At the r2SCAN level, HfZr2TiO8 [P2] (+0.75% shear strain between [010] and [001]) shows a calculated band gap of 3.43 eV.

According to rev-vdW-DF2, LuIn3 [Pm-3m, #221] (remark: doubtful) has a density of states within about 0.2 eV of the Fermi level of 0.410 states/eV per atom.

According to r2SCAN, a sheet of Al4Se3S (remark: doubtful) has a mean electron effective mass of 0.50 electron masses.

Measurements on unstrained MgO (Fm-3m) find a band gap of 7.7 eV (approximate). According to PBE0@PBE, magnesium monoxide [P42/mnm, #136] (+1% uniaxial strain along [001]) has a calculated band gap of 5.77 eV.

According to Stillinger-Weber (force field), ordered ZnS0.8Te0.2 [I-4m2, #119] (+1% biaxial strain in the (001) plane) has a volume of 21.8 Å³ per atom.

At the PBEsol level, ZrTa3Si4 [Pmm2, #25] shows a longest distance from Ta to its first shell of neighbours of 2.971 Å.

At the PBEsol level, NbWMo2S8 [Pmm2] (at 6 GPa) (remark: doubtful) shows a density of states within about 0.4 eV of the Fermi level of 0.232 states/eV per atom.

At the AM05 level, ZnMnSb2 [P4/nmm, #129] (remark: not the ground state; doubtful) shows a density of states within about 0.2 eV of the Fermi level of 0.736 states/eV per atom.

According to CHGNet 0.3.0 (machine-learned potential), ordered In0.75Ga0.25N [Pm, #6] (+3.6% shear strain between [010] and [100]) has a lowest optical phonon at the zone centre (negative if imaginary) of 69.39 cm⁻¹.

According to PBE+D3, cubic lanthanum aluminum oxide (-1.5% uniaxial strain along [110]) has an energy relative to the unstrained cell of 2.814 meV/atom and a uniaxial stress, positive in tension of -5.585 GPa.

Experiment gives CdCl2 (R-3m) a volume of 24.94 Å³/atom (diffraction). According to rev-vdW-DF2, cadmium dichloride [R-3m, #166] has a volume of 25.4 Å³ per atom.

At the PBE level, Cs2In2Br3F3 [R3m, #160] (+3.6% biaxial strain in the (0001) plane) shows a calculated band gap of 2.51 eV.

At the PBE+U level, SrCaHf2O6 [P4/mmm, #123] shows a calculated smallest direct gap of 3.995 eV.

At the PBEsol level, BaSr3Si4N8 [Cm, #8] shows a mean electron effective mass of 0.42 electron masses.

According to r2SCAN, VNbO4 [Cmmm, #65] (spins alternating (001) planes) has a net magnetic moment of 0.00 μB per atom.

According to PET-OMat-S (machine-learned potential), VTaNb2N4 [P3m1] (P3m1 order with 14% unlike pairs) has a volume of 10.5 Å³ per atom.

According to HSE06, aurous bromide [I41/amd, #141] (at 4 GPa) has a calculated smallest direct gap of 1.537 eV.

At the PBEsol level, AuTlTe2 [I-4m2, #119] (-0.75% biaxial strain in the (001) plane) (remark: without LO-TO splitting) shows a highest zone-center phonon frequency of 139 cm⁻¹.

According to PBE, cubic boron nitride (remark: doubtful: it includes the strain energy of another functional's geometry) has an energy relative to the wurtzite structure of -17.29 meV/atom.

At the PW91 level, KTlO2 [R-3m, #166] shows a volume of 16.6 Å³ per atom.

According to PET-OMat-S (machine-learned potential), ZrCrN2 [P4/mmm, #123] (remark: without LO-TO splitting) has a highest zone-center phonon frequency of 527 cm⁻¹.

According to PBE, TiWTa2 [C2/m, #12] (C2/m order with 67% unlike pairs) has a density of states within about 0.4 eV of the Fermi level of 1.287 states/eV per atom and an energy relative to the C2/m order with 44% unlike pairs of -8.672 meV/atom.

According to r²SCAN0, Ga5InAs6 [P3m1, #156] has a calculated smallest direct gap of 1.780 eV.

At the PBEsol level, ordered Ta0.5Nb0.5N [C2/m, #12] (+1.5% biaxial strain in the (001) plane) shows a density of states within about 0.2 eV of the Fermi level of 0.191 states/eV per atom, an energy relative to the unstrained cell of 9.601 meV/atom and a mean in-plane stress, positive in tension of 9.996 GPa.